First-principles data

Within HSE06 hybrid DFT, Nb2WAl [Fm-3m] (remark: doubtful: the cell is unstable against strain in DFT) is found to have a c11 of 183.7 GPa, a c12 of 210.9 GPa and a c44 of 82.42 GPa.
Within vdW-DF, ZrPt2S2Se4 [P3m1] is found to have an enthalpy of formation of -0.8 eV atom⁻¹.
MgZn2Se3 [P3m1] was studied in DFT-LDA, where its average volume per atom equals 23 Å³/atom.
Co2GaGe [Fm-3m] ((001) biaxial strain, ε = +4.5%) was studied in WC, where its net spin moment equals 0.3 μB/atom.
Ba2SrIn [P4mm] was studied in DFT (PBEsol), where its Debye temperature from elastic wave velocities equals 136.0 K.
Within r2SCAN meta-GGA, LuScO2 [R-3m] is found to have a bulk modulus K of 131 GPa.
Within r2SCAN meta-GGA, KAgTiF6 [P312] (same cell size and shape as KAgZrF6) is found to have a computed energy gap of 3.1 eV.
Within OFR2, TiIrCoIn [F-43m] (on the lattice of ScIrCoIn) is found to have a net spin moment of 0.3 μB/atom.
Within TASK, rutile-type ZrO2 [P4_2/mnm] ((001) biaxial strain, ε = +1%) is found to have a computed lowest direct bandgap of 4.813 eV. Experimentally, unstrained ZrO2 (monoclinic, P21/c) has a smallest direct gap of 5.3 eV (electron energy loss spectroscopy).
Within DFT (PBEsol), NaCl-type SrO ((001) biaxial strain, ε = +1.6%) is found to have an energy difference ΔE with respect to the unstrained lattice of 5.025 meV per atom and a mean in-plane stress σ_∥ (positive = tensile) of 2.991 GPa.
Within DFT-LDA, Rh4IrAl5 [P4/mmm] (remark: doubtful: it includes the strain energy of another functional's geometry) is found to have an enthalpy of formation of -1.1 eV atom⁻¹.
V6WSn [Pm-3] was studied in HSE12, where its density of states N(E) averaged over approximately E_F ± 0.2 eV equals 0.500 states/eV per atom.
Within r2SCAN meta-GGA, BaTaNbO6 [Cm] is found to have an average volume per atom of 16 Å³/atom.
Within rVV10, YIn2SbTe6 [Pm] (same cell size and shape as BiIn2SbTe6) is found to have a frequency of the lowest Γ-point optical mode (negative values denote imaginary frequencies) of 20.84 1/cm.
Within DFT-LDA, In7N3Sb4 [R3] (P = 2 GPa) is found to have an average volume per atom of 23 Å³/atom.
Within r2SCAN meta-GGA, ZrCu4Al [F-43m] is found to have a density of states N(E) averaged over approximately E_F ± 0.2 eV of 0.560 states/eV per atom, a ħω_p (directional average) of 3.946 eV and a directionally averaged resistivity–mean free path product of 13.13 10⁻¹⁶ Ω m².